crystal; symmetry; case; method; remark; result; experiment
Mg8RhU2; P4/mmm, No. 123; -; PET-OMat-S (machine-learned potential); -; E_form 0.3 eV atom⁻¹; -
MnCs2I6; Fm-3m, No. 225; -; PBEsol+DMFT; -; "maximum PM-phase persistent d-shell moment 3.782 μB; maximum short-time (τ = 0) d-shell moment 3.946 μB"; -
C6H14O5; C2; at 3 GPa; DD-r²SCANH; -; calculated minimum direct band gap 10.11 eV; -
GeSi5; P3m1, No. 156; -2.4% [11-20] uniaxial strain; B3LYP; -; calculated minimum direct band gap 2.020 eV; -
C4H5ClN2O4; P21/c; at 3 GPa; HSE06+D3; -; calculated band gap 4.8 eV; -
L21 AlCo2Mn; -; +1.6% equibiaxial strain in (110); optB88-vdW+SOC; -; net magnetic moment μ 1.0 μ_B/atom; AlCo2Mn (Fm-3m): net moment = 1 μB/atom (at 4.2 K, by magnetometry, on a polycrystal)
Mg2MnSe3; Imm2; -; PBEsol; -; "ν (Hill average) 0.372; isotropic aggregate V_P 4.341 km s⁻¹; transverse acoustic velocity v_T in polycrystalline form 1.962 km s⁻¹; θ_D^el 223.8 K"; -
AuAg; P21/m; on the lattice of AuIn; HSE06; -; DOS near E_F (about ±0.2 eV) 0.258 states/eV per atom; -
Zn3PbSSe3; Pmm2, No. 25; +1% [010] uniaxial strain; MN12-SX; -; calculated band gap 1.4 eV; -
Zn2AuPdTi8; I4/mmm, No. 139; -; LDA; -; DOS near E_F (about ±0.4 eV) 0.800 states/eV per atom; -
Mo3S5Se; R3, No. 146; -; HSE06; -; calculated band gap 1.2 eV; -
InLaOSe2; P4/nmm, No. 129; -; HSE06; -; calculated minimum direct band gap 1.837 eV; -
AsS; Cmc21, No. 36; -; rev-vdW-DF2; -; "DOS near E_F (about ±0.4 eV) 0.430 states/eV per atom; ΔE (vs. C2/c phase) 210.0 meV per atom"; -
cubic CsPbCl3; Pm-3m; +1% uniaxial strain along [110]; PBEsol; -; volume per atom 36 Å³/atom; unstrained CsPbCl3 (Pm-3m): volume = 35.22 Å³/atom (diffraction)
La2AsN; P4/mmm, No. 123; +2.4% [110] uniaxial strain, lateral dimensions fixed; PBEsol+D3; -; "ΔE vs. the undeformed cell 7.241 meV per atom; longitudinal stress in uniaxial tension (+) or compression (−) 4.070 GPa"; -
ordered GeSe0.25S0.75; Pm, No. 6; Pm configuration, 50% heteroatomic pairs; HSE06; doubtful: it includes the strain energy of another functional's geometry; ΔE vs. Cm order -1.141 meV per atom; -